DFT results

- ordered In0.5Ga0.5F3 (R-3): evGW@r2SCAN calculated band gap 9.92 eV
- zinc-blende magnesium selenide (F-43m), -1.5% equibiaxial strain in (001): DFT-LDA calculated band gap 2.54 eV [observed: unstrained MgSe (zincblende, F-43m): band gap 4.0 eV]
- CdBe4S3Te2 (Imm2), sheared by +3.38% between the [001] and [100] axes: LAK calculated band gap 1.42 eV
- NbW4V5 (P4/mmm): WC calculated band gap 0.00 eV
- Zr2PtNiGe2 (R3m): HSE06 hybrid DFT calculated band gap 1.12 eV
- Pd5Pt (P-62m): HSE06 hybrid DFT calculated band gap 0.00 eV
- C26H10F4S4 (P21/c), at 0.5 GPa: HSE06+D3(BJ) calculated band gap 2.66 eV
- NbRe3S4Se4 (P-6m2): HSE06+D3(BJ) calculated band gap 0.00 eV
- Ag2CdGeS3Se (Cm): HSE06 hybrid DFT calculated band gap 1.42 eV
- Y2Si2O7 (yttrium disilicate) (P2_1/m): DD-r2SCANH calculated band gap 8.62 eV
- Ta2Ir5RuSi4 (I4/mmm): HISS calculated band gap 0.00 eV
- AgNa2VSe4 (I-42m), at the lattice parameters of KNa2VSe4: DFT-LDA calculated band gap 0.32 eV
- Cr6IrRh (Pm-3), +2% equibiaxial strain in (001): DFT-LDA calculated band gap 0.00 eV
- Tl2SnSeTe (P2_1/m): HSE06 hybrid DFT calculated band gap 0.87 eV
- SrBi2TiO6 (R3): HSE06 hybrid DFT calculated band gap 3.96 eV
- KPN5O2 (P21/c): HSE06 hybrid DFT calculated band gap 0.00 eV
- Sr2SnO4 (strontium orthostannate) (P4_2/ncm), [001] axis strained by +1%, remaining dimensions unchanged: HSE06 hybrid DFT calculated band gap 4.51 eV [observed: unstrained Sr2SnO4 (Cmce): optical gap 4.6 eV (roughly, at an unstated temperature, by optical absorption)]
- L12 VRh3, +1.6% equibiaxial strain in (001): vdW-DF-C09 calculated band gap 0.00 eV
- Ba3Sr3Ir3Al2Ga (Cm), -0.8% uniaxial strain along [010]: r2SCAN meta-GGA calculated band gap 0.00 eV
- WPtS4 (P2/m): r2SCAN+rVV10 calculated band gap 0.00 eV
- RbSc5Te4Se4 (Cm), +3.6% equibiaxial strain in (001): HLE17 calculated band gap 1.15 eV
- CsCuAs (C2/m): r2SCAN meta-GGA calculated band gap 0.00 eV
- C18H14O2Se2 (P-1), at the lattice parameters of C18H14O2S2: HSE06+D3(BJ) calculated band gap 1.14 eV
- BaNb2O6 (barium metaniobate) (Pmma), +1.6% equibiaxial strain in (010): TPSSh calculated band gap 2.72 eV [observed: unstrained BaNb2O6 (C2221): band gap 3.84 eV (powder, diffuse reflectance)]
- MgS (magnesium sulfide) (P4_2/mnm): HSE06 hybrid DFT calculated band gap 4.51 eV
- CdPb4Se5 (I4/mmm), +2% biaxial strain in the (110) plane: rSCAN calculated band gap 0.61 eV
- Ba2AgHg4Sb3 (P-4m2), at the lattice parameters of Ba2AgAu4Sb3: DFT (PBEsol) calculated band gap 0.00 eV
- Pt6Cu8SnPb (P-1): HSE06 hybrid DFT calculated band gap 0.00 eV
- IrC4N2H4Br2 (Cmmm): PBEsol+SOC (remark: doubtful: a missing or small moment may come from starting with too little spin, or none) calculated band gap 0.00 eV
- WNbSeTe3 (P3m1), sheared by +1.5% between the [1-100] and [11-20] axes: DFT-LDA calculated band gap 0.00 eV
- ScBi2SeS3Cl (Cm), +1.5% biaxial strain in the (001) plane: HSE06 hybrid DFT calculated band gap 2.53 eV
- Fe2Co3Pt (P-3m1): DFT (PBEsol) calculated band gap 0.00 eV